First-principles data

According to r2SCAN, of the electrons alone, at long wavelengths, orthorhombic Rb₂NaSbSe₂S₂ (Fmm2, no. 42) has an optical anisotropy Δn of 0.109 and a RI of 2.039.
At the HSE06, on the structure from r2SCAN+U+rVV10 level, Cu2BeO3 (Pmmn) shows an ε∞ of 5.30.
According to r2SCAN meta-GGA, VO(PO4) (C2) has a volume of 11.4 Å3/atom. Experiment gives VO(PO4) (Pnma) a volume of 11.87 Å³/atom (diffraction).
At the r2SCAN meta-GGA level, orthorhombic LaTiO₂N (I2₁2₁2₁, no. 24) shows an ε∞ of 7.71, a frequency of the softest optical mode at the Brillouin-zone center of -64 cm-1 and a wavenumber of the highest vibrational mode at the Brillouin zone center with TO–LO splitting of 888 cm-1.
At the r2SCAN meta-GGA level, rhombohedral magnesium aluminum nitride (Mg₃Al₃N₅) (R3m, no. 160) shows a bulk modulus K of 160 GPa.
At the r2SCAN meta-GGA level, tetragonal La₈YCd intermetallic (P4/m, no. 83) shows an E_f of -0.04 eV per atom.
At the Boltzmann equation in PET-MAD, on a structure that the potential relaxed and DFT didn't level, HfSn2O6 (P42/mnm) (temperature: 300) shows a relative coherence contribution to the lattice thermal conductivity at 300 K (BTE, machine-learned potential) of 1.48 %, a relative contribution of four-phonon processes to the scattering of heat-carrying modes at 300 K, from the Boltzmann transport equation with a machine-learned potential of 4.0 %, a phonon MFP at 50% of cumulative κL at 300 K from the Boltzmann transport equation with an MLIP of 83.1 nm, an a-axis lattice thermal conductivity at 300 K (BTE, machine-learned potential) of 24.65 W/m-K, a MLIP-BTE κl ∥ b at 300 K of 24.65 W/m-K and a c-axis phonon thermal conductivity κph at T = 300 K (Boltzmann transport equation, MLFF) of 26.61 W/m-K.
According to r2SCAN+rVV10, tetragonal YSbTe₄ (P4/nmm, no. 129) has an E_f of -0.71 eV per atom.